YAlN2 in P3m1 / PET-OMAD-S (machine-learned potential) / C44: 14.22 GPa / Voigt-Reuss-Hill Poisson ratio ν_VRH: 0.400 / longitudinal acoustic velocity (polycrystalline average): 6.174 km s⁻¹ / v_t (polycrystal): 2.525 km s⁻¹ / Debye temperature (elastic): 352.2 K
nitrogen (N) in C2/c, [001] axis strained uniaxially by +1% / rev-vdW-DF2 (remark: doubtful) / cell parameter a: 6.294 Å / lattice parameter b: 4.053 Å
Ba2MgTe2F2 in P-4m2 / SevenNet-0 (machine-learned potential) / volume: 28.9 A^3/atom
K3Co2BiO6 in C2/m / HSE06 (remark: not the ground state) / mean Co–neighbor distance (6 nearest neighbors): 2.177 Å
ordered Sn0.5Ge0.5O in P4mm, -3% equibiaxial strain in (001) / rVV10 / cell parameter a: 3.663 Å / lattice constant c: 4.824 Å / crystal density: 5.729 g/cm³ / average nearest-neighbour interatomic distance: 2.132 Å / shortest center-to-vertex distance in the Sn coordination polyhedron: 2.225 Å / longest Sn bond length in the first coordination shell: 2.225 Å
MgCo5 in P-62m, at the lattice parameters of MgRh5 / LDA (remark: doubtful: a control may not isolate what it is meant to, or may not be quite as described) / net magnetization: 1.35 Bohr magnetons per atom
Zr3S2Se4 in P-3m1 / LDA / calculated bandgap energy: 0.23 eV
chalcopyrite silver gallium sulfide in I-42d, -3% equibiaxial strain in (001) / r2SCAN / volume: 21.1 A^3/atom [experiment: unstrained AgGaS2 (I-42d): volume = 21.30 Å³/atom (diffraction)]
cobalt monogermanide (CoGe) in Pnma / optB88-vdW / density of states within about 0.4 eV of the Fermi energy: 0.858 states/eV per atom
silver aluminum telluride (AgAlTe2) in R-3m, at the lattice parameters of InAlTe2 / PBEsol / average nearest-neighbour interatomic distance: 2.965 Å / mean Ag-site bond distance (CN = 6): 3.137 Å
TiNi4Ga in F-43m / PBEsol / volume: 11.8 A^3/atom
ZrCu5Ga in P4/mmm / HSE06 (remark: doubtful: it relaxed to a cell whose proportions differ from the given one's by over 8%) / volume: 14.9 A^3/atom
Na2AcYS4 in P2/m / PET-MAD-S 1.6 (machine-learned potential) / volume: 24.9 A^3/atom
Cd2Mn3SSe4 in R3m / r2SCAN (remark: not the ground state) / net magnetization: 1.50 Bohr magnetons per atom
TiW2RuN2 in Imm2 / SevenNet-0 (machine-learned potential) / volume: 12.0 A^3/atom
Rh4As4SO3 in Cm / HSE06 / calculated E_g^dir: 1.352 eV